DFT results

Calculations on an atomically thin sheet of tungsten molybdenum sulfide W2MoS6 (-1% biaxial strain in its plane) with GFN1-xTB (tight binding) yield a calculated direct gap Eg,dir of 2.020 eV.
With PBE, we obtain for tetragonal lead zirconium oxide PbZrO3 in No. 99 a wavenumber of the lowest-lying optical phonon at the Brillouin zone centre (negative if imaginary) of -51.37 cm^-1 and a mean clamped-ion dielectric constant of 6.017. In the lab, PbZrO3 (Pbam) shows an electronic permittivity of 4.8.
With SevenNet-l3i5 (machine-learned potential), we obtain for orthorhombic tantalum vanadium sulfide TaVS5 in No. 25 (remark: doubtful) a cell volume per atom of 20.5 A^3/atom.
Calculations on tetragonal potassium copper selenide KCu4Se3 in No. 123 (-1.2% uniaxial strain along [100]) with optB86b-vdW yield a calculated band-gap energy of 0.00 eV. As measured, unstrained KCu4Se3 (P4/mmm) has a band gap of 0 eV (metallic, no gap).
Calculations on omega-Zr with SCAN yield a density of states N(E) averaged over approximately EF ± 0.2 eV of 0.928 states/eV per atom and a mean carrier speed at the Fermi energy of 3.401 10⁵ m/s.
With PBE, we obtain for hexagonal vanadium nitride VN in No. 186 (+1.5% biaxial strain in the (0001) plane, other dimensions held) a calculated band-gap energy of 0.00 eV. Experimentally, unstrained VN (NaCl type, Fm-3m) has a band gap of 0 eV (a metal, no gap).
Calculations on monoclinic platinum molybdenum telluride PtMoTe4 in No. 10 (at 1 GPa) with optB88-vdW yield a density of states N(E) averaged over approximately EF ± 0.2 eV of 0.709 states/eV per atom.
Calculations on tetragonal Ni-Ag-Al compound Ni2Ag3Al3 in No. 99 (on the lattice of Ni2Cu3Al3) with r2SCAN yield a density of states N(E) averaged over approximately EF ± 0.2 eV of 0.286 states/eV per atom.
Calculations on tetragonal MgSnSeTe in No. 123 with PET-OMat-S (machine-learned potential) yield a cell volume per atom of 27.4 A^3/atom.
With HSEsol, we obtain for orthorhombic Sb2TiAlO6 in No. 25 (at 7.5 GPa) a total magnetic moment per atom of 0.09 μB per atom.
Calculations on orthorhombic manganese titanium oxide MnTiO4 in No. 65 (+2.4% biaxial strain in the (100) plane) with LDA (remark: doubtful: the gap is so narrow that the bands may be inverted) yield a conduction-band effective mass of 0.67 m₀.
Calculations on tetragonal barium magnesium bismuth chloride BaMgBiCl in No. 129 with RPBE yield a cell volume per atom of 39.1 A^3/atom.
Calculations on orthorhombic titanium silicide TiSi in No. 65 (+1% uniaxial strain along [001]) with PET-OMat-S (machine-learned potential) yield a cell volume per atom of 14.6 A^3/atom.
Calculations on trigonal tin platinum sulfide SnPtS4 in No. 164 (+0.75% biaxial strain in the (0001) plane) with PBE0 yield a calculated direct gap Eg,dir of 2.710 eV.
Calculations on Ga3AlP2As2 in Pm (+1.6% biaxial strain in the (001) plane, other dimensions held) with GLLB-SC yield a calculated direct gap Eg,dir of 1.713 eV.
With PBE, we obtain for monoclinic Pb2Hg2SeTe3 in No. 8 (+2.4% uniaxial strain along [010], other dimensions held) a calculated direct gap Eg,dir of 0.523 eV.
Calculations on trigonal ordered Zn0.5Cd0.5Te in No. 156 with optB88-vdW yield a hole conductivity effective mass (directional harmonic mean) of 0.198 m₀.
With PBE, we obtain for cubic BaF2 in Fm-3m (-3% biaxial strain in the (110) plane, other dimensions held) a wavenumber of the lowest-lying optical phonon at the Brillouin zone centre (negative if imaginary) of 193.2 cm^-1 and a mean clamped-ion dielectric constant of 2.374. In the lab, unstrained BaF2 (Fm-3m) shows an electronic permittivity of 2.09.
Calculations on pyrochlore La2Ti2O7 in Fd-3m (-3% uniaxial strain along [110]) with PET-OMAD-S (machine-learned potential) yield a cell volume per atom of 12.7 A^3/atom. Experiment gives unstrained La2Ti2O7 (P21) a volume of 12.65 Å³/atom (diffraction).
With PBEsol, we obtain for orthorhombic Si3GeSn2 in No. 44 (+1.5% biaxial strain in the (001) plane, other dimensions held) a mean nearest-neighbour distance of 2.523 Å, a distance from germanium to the closest atom in its first coordination shell of 2.475 Å and a maximum distance from Ge to its first-shell neighbors of 2.631 Å.
Calculations on Mo2Se3Te in P3m1 with PBE+D3(BJ) yield a calculated band-gap energy of 0.57 eV. As measured, Mo2Se3Te (alloy, P63/mmc) has an optical gap of 1.42 eV (1 layer, photoluminescence peak).
Calculations on orthorhombic ordered W0.5Mo0.5N in No. 44 (+3.6% biaxial strain in the (001) plane, other dimensions held) with PBE yield a density of states N(E) averaged over approximately EF ± 0.2 eV of 0.606 states/eV per atom, a mean carrier speed at the Fermi energy of 5.176 10⁵ m/s, a total energy per atom referenced to zero strain of 65.87 meV/atom and a mean in-plane stress σ∥ (positive = tensile) of 26.84 GPa.
Calculations on fcc Ni with PBE yield a total magnetic moment per atom of 0.63 μB per atom. In the lab, it shows a saturation moment per atom of 0.606 μB (fcc, 0 K).
With MACE-MPA-0 (machine-learned potential), we obtain for trirutile Al2TeO6 a wavenumber of the lowest-lying optical phonon at the Brillouin zone centre (negative if imaginary) of 139.0 cm^-1.